DFT results

Within LDA, YTiMoIr2 [I-4m2] (remark: doubtful: it includes the strain energy of another functional's geometry) is found to have a formation energy of -0.51 eV per atom.
Within r²SCAN, Ti3N4 [Pnma] (remark: doubtful: two programs disagree under PBEsol) is found to have a formation energy of -1.59 eV per atom.
Within PET-MAD-S 1.6 (machine-learned potential), Sc4Ga2N [I4/mmm] (remark: without LO-TO splitting) is found to have a top zone-centre optical mode of 521 cm-1.
TlNO3 [R3m] was studied in PBEsol (remark: doubtful), where its directionally averaged hole effective mass (harmonic mean) equals 3.251 m₀.
CaZn2Bi2 [C2/m] was studied in r²SCAN, where its near-Fermi-level density of states (DOS, window half-width ≈ 0.4 eV) equals 0.062 states/eV per atom.
Within PBEsol, NaIn3P2S2 [P-4m2] (remark: doubtful) is found to have an ε(0) of 10.3.
MgCd5ZnTe7 [R3m] was studied in HSEsol, where its calculated minimum direct band gap equals 1.535 eV.
Within PBEsol, Hg3ZnSe2Te2 [Amm2] is found to have a V/N of 29.9 Å3/atom.
Nb3Ru [P4/mmm] was studied in PET-OMAD-S (machine-learned potential) (remark: without LO-TO splitting), where its top zone-centre optical mode equals 232 cm-1.
Measurements on unstrained NbN (P63/mmc) find a volume of 10.55 Å³/atom (diffraction). delta′-NbN [P63/mmc] (under uniaxial strain of +1.6% in the [0001] direction) was studied in BEEF-vdW, where its V/N equals 10.9 Å3/atom.
InSbSTe2 [C2/m] was studied in r2SCAN+D3(BJ), where its crystal density equals 5.907 g/cc, its average nearest-neighbor distance equals 2.759 Å, its cell parameter a equals 19.71 Å, its lattice parameter b equals 4.093 Å, its c lattice constant equals 7.334 Å and its β (conventional cell) equals 95.47 degrees.
Within MACE-MPA-0 (machine-learned potential), Heusler NbCo2Al [Fm-3m] (+0.8% (001) biaxial strain) (remark: without LO-TO splitting) is found to have a top zone-centre optical mode of 331 cm-1.
CdAl2SeTe3 [P1] was studied in PET-OMat-S (machine-learned potential), where its K0 equals 27 GPa.
Ca2Cu2AsSb [P-6m2] (+2.4% (10-10) biaxial strain) was studied in LDA, where its V/N equals 21.1 Å3/atom.
Within r²SCAN, Cd4SSe3 [Pm] (+0.8% biaxial strain in the (001) plane) is found to have a ΔE vs. the undeformed cell of 0.802 meV/atom and an average in-plane stress (tensile positive) of 0.572 GPa.
WZrTa2Ge2 [I4mm] (keeping the HfZrTa2Ge2 lattice) was studied in HSE06, where its calculated E_gap equals 0.00 eV.
rhombohedral LaAlO3 (ε = +2.4% along [1-100], all other strain components zero) was studied in PET-OMat-S (machine-learned potential), where its ΔE vs. the undeformed cell equals 6.410 meV/atom and its uniaxial tensile stress (negative in compression) equals 7.665 GPa.
Within PET-MAD-S 1.6 (machine-learned potential), Mg2Cd3S4Se [Imm2] is found to have a G_Hill of 17.48 GPa, an E_VRH of 47.59 GPa, a ν (Hill average) of 0.361, a longitudinal sound velocity vl (polycrystalline) of 4.510 km s⁻¹, a polycrystalline shear wave velocity of 2.103 km s⁻¹ and a Debye temperature from elastic constants of 241.4 K.
Within r²SCAN, Sc2BiSbO8 [Cmmm] (remark: without LO-TO splitting) is found to have a top zone-centre optical mode of 744 cm-1.
BaCu2TiS3Se [P1] was studied in HSE06, where its calculated E_gap equals 1.92 eV.
CaPt3B [P4mm] (on the lattice of LaPt3B) was studied in PBEsol, where its near-Fermi-level density of states (DOS, window half-width ≈ 0.2 eV) equals 0.357 states/eV per atom, its Drude plasma energy ħω_p averaged over directions equals 4.532 eV, its in-plane Drude plasma frequency equals 4.404 eV, its ωp ∥ c equals 4.777 eV, its direction-averaged ρλ equals 15.12 10⁻¹⁶ Ω m² and its ρλ perpendicular to the c-axis equals 16.88 10⁻¹⁶ Ω m².
Within PBEsol, FeCo4Mn [P6/mmm] (under uniaxial strain of +2.4% in the [0001] direction) (remark: doubtful) is found to have a total magnetic moment per atom of 0.67 μ_B/atom.
TaWMo2Si8 [Pmmm] was studied in optB88-vdW, where its formation energy equals -0.22 eV per atom.
Within TM, Ni2GaSb [P-6m2] (on the lattice of Ni2SnSb) is found to have a near-Fermi-level density of states (DOS, window half-width ≈ 0.2 eV) of 0.564 states/eV per atom and a ⟨vF⟩ of 6.183 10⁵ m/s.
Within PET-OMat-S (machine-learned potential), YNi2GeAs [I4mm] is found to have a V/N of 16.1 Å3/atom.
MoSi2 [P4/mmm] (on the lattice of MoAl2) was studied in r²SCAN, where its ρ0λ along c equals 8.134 10⁻¹⁶ Ω m².
CaMnSi2O6 [R-3] was studied in PBEsol+U, where its maximum local spin moment equals 4.642 μB.
Re3SnS6Se2 [P3m1] was studied in rVV10 (remark: without LO-TO splitting), where its top zone-centre optical mode equals 384 cm-1.
ScTiRh4Ge4 [Cmmm] was studied in TM (remark: doubtful: it includes the strain energy of another functional's geometry), where its ΔH_mix relative to ScRh2Ge2 (I4/mmm) and TiRh2Ge2 (I4/mmm) equals 2.001 meV/atom.
Within PET-OMAD-S (machine-learned potential), Ru2PtAl3 [Cmmm] (under 4.5 GPa pressure) is found to have a V/N of 13.1 Å3/atom.
Within PBEsol, Ga3Al2P2Sb3 [R3m] (remark: without LO-TO splitting) is found to have a top zone-centre optical mode of 415 cm-1.
Within HSE06, Sc3Ru2Cd [P4/mmm] (remark: without LO-TO splitting) is found to have a top zone-centre optical mode of 322 cm-1.